Simulation summary

tetrataenite (FeNi), (001)-plane biaxial strain: -2% by SevenNet-l3i5 (machine-learned potential) (remark: without LO-TO splitting) → top zone-centre optical mode 230 cm⁻¹
MgPd (space group Pm-3m), on the lattice of MgAg by CHGNet 0.3.0 (machine-learned potential) (remark: without LO-TO splitting) → top zone-centre optical mode 125 cm⁻¹
rock salt OZn (space group Fm$\bar{3}$m), (001) biaxial strain, ε$_∥$ = +1.6%, ε$_⊥$ = 0 by GGA-PBEsol (remark: without LO-TO splitting) → top zone-centre optical mode 241 cm⁻¹ [experiment: OZn (P63mc): highest zone-centre phonon = 552 cm⁻¹ (the silent B1 mode, at 10 K, by inelastic neutron scattering, on a single crystal)]
CrMoO$_6$ (space group P4mm) by GGA-PBE (remark: doubtful; without LO-TO splitting) → top zone-centre optical mode 1041 cm⁻¹
CdMgSe$_4$Zn$_2$ (space group Pm) by PET-MAD-S 1.6+D3(BJ) (machine-learned potential) (remark: without LO-TO splitting) → top zone-centre optical mode 310 cm⁻¹
ordered IrGe$_{0.4}$Si$_{0.6}$ (space group P4/mmm) by SevenNet-0 (machine-learned potential) (remark: without LO-TO splitting) → top zone-centre optical mode 409 cm⁻¹
HfN$_4$Ti$_2$Zr (space group Cmmm) by PET-OMAD-S (machine-learned potential) (remark: without LO-TO splitting) → top zone-centre optical mode 657 cm⁻¹
KLaSi$_4$ (space group Pmmm) by MACE-MPA-0 (machine-learned potential) (remark: without LO-TO splitting) → top zone-centre optical mode 384 cm⁻¹